Calculated properties

According to SevenNet-l3i5 (machine-learned potential), CaHgMg2Te4 (#160) (remark: without LO-TO splitting) has a highest-frequency Γ mode without LO–TO splitting of 212 cm-1. According to DFT (PBEsol), LiTi (#129) has a mass density of 2.543 g/cm^3, a ⟨dNN⟩ of 2.761 Å, a lattice constant a of 2.801 Å, a lattice parameter c of 9.126 Å and a mean Li-site bond distance (CN = 12) of 3.016 Å. At the PBE0 level, cadmium difluoride (#136) shows a calculated electronic band gap of 5.68 eV. In experiments on CdF2 (Fm-3m), the band gap is 8.0 eV (approximate value). At the MS2 level, CeNiAs (P63/mmc) shows a mean density of states in a window of roughly ±0.2 eV centred on EF of 1.512 states/eV per atom, a spin polarisation near the Fermi level of 56.88 % and a largest local magnetic moment (spin contribution) of 0.534 Bohr magnetons. At the DFT (r2SCAN) level, Al6IrRh (#187) shows an E_form of -0.56 eV atom⁻¹. At the rSCAN level, AlAs6GaIn4 (#8) shows a calculated electronic band gap of 0.42 eV. At the DFT (PBE) level, Ruddlesden-Popper distrontium titanate (#139) (+2% biaxial strain in the (110) plane) (remark: doubtful) shows a CBM effective mass of 0.64 m0. According to DFT (PBEsol), spinel zinc manganese oxide (remark: not the ground state) has a volume per atom of 10.8 Å³ per atom. Experimentally, ZnMn2O4 (I41/amd) has a volume of 10.80 Å³/atom (diffraction).